DFT results

Compound  Symmetry  System  Theory  Result  experiment
Na<sub>2</sub>O  Fm-3m  -  PET-MAD-S 1.6 (machine-learned potential)  average lattice thermal conductivity at 300 K 9.747 W m-1 K-1; average κ<sub>L</sub> at 300 K (isotopically pure) 9.748 W m-1 K-1  -
ordered Mg<sub>0.5</sub>Zn<sub>0.5</sub>O  P-6m2  biaxially strained by -1% in the (0001) plane  PET-MAD-S 1.6 (machine-learned potential)  average lattice thermal conductivity at 300 K 28.34 W m-1 K-1; 300 K lattice thermal conductivity (LTC) transverse to the c axis 22.54 W m-1 K-1; c-axis phonon thermal conductivity κ<sub>ph</sub> at T = 300 K 39.93 W m-1 K-1; average κ<sub>L</sub> at 300 K (isotopically pure) 29.74 W m-1 K-1  -
La<sub>2</sub>O<sub>2</sub>Se  P-3m1  +2.25% [0001] uniaxial strain  PET-MAD-S 1.6 (machine-learned potential)  average lattice thermal conductivity at 300 K 8.298 W m-1 K-1; 300 K lattice thermal conductivity (LTC) transverse to the c axis 8.951 W m-1 K-1; c-axis phonon thermal conductivity κ<sub>ph</sub> at T = 300 K 6.993 W m-1 K-1; average κ<sub>L</sub> at 300 K (isotopically pure) 8.489 W m-1 K-1  -
Cd2ZnS2Se  I-4m2  -  PET-MAD-S 1.6 (machine-learned potential)  average lattice thermal conductivity at 300 K 5.812 W m-1 K-1; 300 K lattice thermal conductivity (LTC) transverse to the c axis 6.400 W m-1 K-1; average κ<sub>L</sub> at 300 K (isotopically pure) 5.955 W m-1 K-1  -
InAlN2  R3m  +0.8% biaxial strain in the (0001) plane  PET-OMAD-S (machine-learned potential)  average lattice thermal conductivity at 300 K 67.35 W m-1 K-1; 300 K lattice thermal conductivity (LTC) transverse to the c axis 72.11 W m-1 K-1; c-axis phonon thermal conductivity κ<sub>ph</sub> at T = 300 K 57.85 W m-1 K-1; average κ<sub>L</sub> at 300 K (isotopically pure) 68.00 W m-1 K-1  -
zinc-blende GaAs  F-43m  -  PET-OMat-S (machine-learned potential)  average lattice thermal conductivity at 300 K 30.84 W m-1 K-1; average κ<sub>L</sub> at 300 K (isotopically pure) 31.44 W m-1 K-1  thermal conductivity 0.46 W/(cm K) (300 K)
β-cristobalite SiO<sub>2</sub>  I-42d  -  PET-MAD-S 1.6 (machine-learned potential)  average lattice thermal conductivity at 300 K 13.95 W m-1 K-1; 300 K lattice thermal conductivity (LTC) transverse to the c axis 14.71 W m-1 K-1; c-axis phonon thermal conductivity κ<sub>ph</sub> at T = 300 K 12.43 W m-1 K-1; average κ<sub>L</sub> at 300 K (isotopically pure) 13.98 W m-1 K-1  SiO2 (amorphous, fused quartz): thermal conductivity 1.38 W/(m K) (300 K); SiO2 (hexagonal): thermal conductivity 13 W/(m K) (along c, 298 K); SiO2 (quartz, P3121): thermal conductivity 7.25 W/(m K) (in the basal plane, 273 K)
c-BN  -  biaxially strained by -1% in the (110) plane  PET-MAD-S 1.6 (machine-learned potential)  average lattice thermal conductivity at 300 K 908.6 W m-1 K-1; average κ<sub>L</sub> at 300 K (isotopically pure) 1785 W m-1 K-1  unstrained BN (cubic, F-43m): thermal conductivity 6 W/(cm K), or 600 W/(m K) (polycrystal)
rock-salt MgS  Fm-3m  -  PET-OMat-S (machine-learned potential)  average lattice thermal conductivity at 300 K 14.84 W m-1 K-1; average κ<sub>L</sub> at 300 K (isotopically pure) 15.50 W m-1 K-1  -
rhombohedral Al<sub>4</sub>C<sub>3</sub>  -  -  PET-OMAD-S (machine-learned potential)  average lattice thermal conductivity at 300 K 22.03 W m-1 K-1; 300 K lattice thermal conductivity (LTC) transverse to the c axis 23.64 W m-1 K-1; c-axis phonon thermal conductivity κ<sub>ph</sub> at T = 300 K 18.80 W m-1 K-1; average κ<sub>L</sub> at 300 K (isotopically pure) 22.07 W m-1 K-1  -
fluorite-type SrCl<sub>2</sub>  Fm-3m  -1.5% [111] uniaxial strain  PET-OMat-S (machine-learned potential)  average lattice thermal conductivity at 300 K 1.954 W m-1 K-1; 300 K lattice thermal conductivity (LTC) transverse to the c axis 1.893 W m-1 K-1; c-axis phonon thermal conductivity κ<sub>ph</sub> at T = 300 K 2.077 W m-1 K-1; average κ<sub>L</sub> at 300 K (isotopically pure) 1.963 W m-1 K-1  unstrained SrCl2 (Fm-3m): thermal conductivity 2.3 W/(m K) (300 K), thermal conductivity 2.2074 W/(m K) (ceramic, 299.01 K, 99% dense, hot pressed with 3 vol% TiO2, corrected for radiation and TiO2, radial heat flow)
hexagonal La2O3  P-3m1  -2.4% biaxial strain in the (0001) plane  PET-OMat-S (machine-learned potential)  average lattice thermal conductivity at 300 K 4.124 W m-1 K-1; 300 K lattice thermal conductivity (LTC) transverse to the c axis 4.365 W m-1 K-1; c-axis phonon thermal conductivity κ<sub>ph</sub> at T = 300 K 3.641 W m-1 K-1; average κ<sub>L</sub> at 300 K (isotopically pure) 4.126 W m-1 K-1  -
delafossite AgInO2  R-3m  -  PET-MAD-S 1.6 (machine-learned potential)  average lattice thermal conductivity at 300 K 14.96 W m-1 K-1; 300 K lattice thermal conductivity (LTC) transverse to the c axis 13.87 W m-1 K-1; c-axis phonon thermal conductivity κ<sub>ph</sub> at T = 300 K 17.12 W m-1 K-1; average κ<sub>L</sub> at 300 K (isotopically pure) 15.02 W m-1 K-1  -
antifluorite Li<sub>2</sub>O  -  2 GPa  PET-OMAD-S (machine-learned potential)  average lattice thermal conductivity at 300 K 21.62 W m-1 K-1; average κ<sub>L</sub> at 300 K (isotopically pure) 22.37 W m-1 K-1  -
KYTe<sub>2</sub>  R-3m  -  PET-MAD-S 1.6 (machine-learned potential)  average lattice thermal conductivity at 300 K 3.179 W m-1 K-1; 300 K lattice thermal conductivity (LTC) transverse to the c axis 3.687 W m-1 K-1; c-axis phonon thermal conductivity κ<sub>ph</sub> at T = 300 K 2.164 W m-1 K-1; average κ<sub>L</sub> at 300 K (isotopically pure) 3.233 W m-1 K-1  -
CaZn<sub>2</sub>P<sub>2</sub>  P-3m1  10 GPa  PET-MAD-S 1.6+D3(BJ) (machine-learned potential)  average lattice thermal conductivity at 300 K 12.76 W m-1 K-1; 300 K lattice thermal conductivity (LTC) transverse to the c axis 14.11 W m-1 K-1; c-axis phonon thermal conductivity κ<sub>ph</sub> at T = 300 K 10.07 W m-1 K-1; average κ<sub>L</sub> at 300 K (isotopically pure) 13.44 W m-1 K-1  CaZn2P2 (P-3m1) at ambient pressure: thermal conductivity 3.3 W/(m K) (295 K, experimental lattice thermal conductivity)